Computed values

intermetallic Ta2Ru3Ni3 in Pmmm; PBE; D_calc: 12.82 g/cm³; ⟨d_NN⟩: 2.644 angstrom; lattice parameter a: 3.739 angstrom; unit-cell edge length b: 3.854 angstrom; lattice parameter c: 7.561 angstrom; ⟨d⟩ from the Ni site to its 12 NNs: 2.675 angstrom
barium titanium oxide (Ba4Ti3O10) in Cmce, -1.2% uniaxial deformation along [010]; PBEsol; mean atomic volume: 13.5 Å³ per atom
Ti6BSi2 in P-62m; PBE; mean atomic volume: 14.7 Å³ per atom; vs observed: volume = 14.86 Å³/atom (diffraction)
intermetallic MoPt5 in Cm, under biaxial strain of +3% in the (001) plane; LDA; lattice parameter a: 10.57 angstrom; unit-cell edge length b: 2.835 angstrom; lattice parameter c: 6.267 angstrom; D_calc: 19.70 g/cm³; ⟨d_NN⟩: 2.668 angstrom; shortest Mo–neighbor distance in the first coordination shell: 2.616 angstrom